## K₄Ge(P₂S₆)₂ [C2/c]
r²SCAN0 results
calculated minimum direct band gap: 4.36 eV

## wurtz-stannite Li₂CdGeS₄, geometry optimized with r2SCAN
DD-r²SCANH with spin-orbit coupling results
calculated minimum direct band gap: 4.21 eV
experiment: band gap = 3.15 eV

## jeppeite (K2Ti6O13) [C2/m], on the r2SCAN structure
DFT-HSE06 results
calculated minimum direct band gap: 4.56 eV
experiment: band gap = 3.5 eV (powder)

## AgVO2(IO3)2 [Pccn]
PBE0 results
calculated minimum direct band gap: 3.80 eV

## defect chalcopyrite CdIn₂Te₄ [I-4]
DFT (LDA) results
calculated minimum direct band gap: 0.74 eV
experiment: smallest direct gap = 1.25 eV

## InSb₂Se₄Br [C2/m], cell and ions relaxed in r2SCAN+rVV10
r²SCANh results
calculated minimum direct band gap: 1.78 eV
experiment: band gap = 1.35 eV (UV-vis diffuse reflectance)

## Ca3Al2Si3O12 [Ia-3d]
PBE+D3 results
calculated minimum direct band gap: 5.20 eV

## CsSmCdSe3 [Cmcm], on the r2SCAN+rVV10 structure
PBE0 results
remark: 4f levels left out
calculated minimum direct band gap: 3.70 eV
experiment: band gap = 2.47 eV (single crystal, (010) face)

## Bi2O2Se [I4/mmm], on the r2SCAN structure
r²SCAN0 results
calculated minimum direct band gap: 3.03 eV

## K3NaSn3Se8 [P4/nbm], on the r2SCAN+rVV10 structure
r²SCAN0 results
calculated minimum direct band gap: 3.29 eV

## hexagonal La₂O₂S [P-3m1]
r²SCANh results
calculated minimum direct band gap: 4.29 eV

## CsSbS₂ [P2₁/c]
HSEsol results
calculated minimum direct band gap: 2.81 eV

## olivine-type Cd₂GeO₄, geometry optimized with r2SCAN
DFT-HSE06 results
calculated minimum direct band gap: 2.81 eV

## AsSeI [P21/c], on the r2SCAN+rVV10 structure
LC-ωPBE results
calculated minimum direct band gap: 6.62 eV

## H₄B₂O₄ [P2₁/c]
DFT-PBEsol results
calculated minimum direct band gap: 4.56 eV

## PbCl2-type BaI₂
BLYP results
calculated minimum direct band gap: 3.75 eV

## orthorhombic LaInO3 [Pnma]
revTPSS results
calculated minimum direct band gap: 2.93 eV

## RbFeMo₂O₈ [P-3m1]
rev-vdW-DF2 results
calculated minimum direct band gap: 1.12 eV

## Ba₂TbNbO₆ [I4/m]
r²SCAN0 results
remark: 4f levels left out
calculated minimum direct band gap: 5.77 eV

## SrGa₂S₄ [Fddd]
LAK results
calculated minimum direct band gap: 3.45 eV

## BaLa₂In₂S₇ [Pbam]
PBE+D3 results
calculated minimum direct band gap: 1.25 eV

## Cs₃As [P6₃cm]
DFT-r2SCAN results
calculated minimum direct band gap: 0.35 eV

## La₃LuSe₆ [Pnnm], cell and ions relaxed in r2SCAN+rVV10
B3LYP results
calculated minimum direct band gap: 1.54 eV
experiment: band gap = 1.26 eV (powder, diffuse reflectance)

## cubic perovskite SrGeO₃
AM05 results
calculated minimum direct band gap: 1.02 eV
experiment: smallest direct gap = 3.5 eV (cubic perovskite)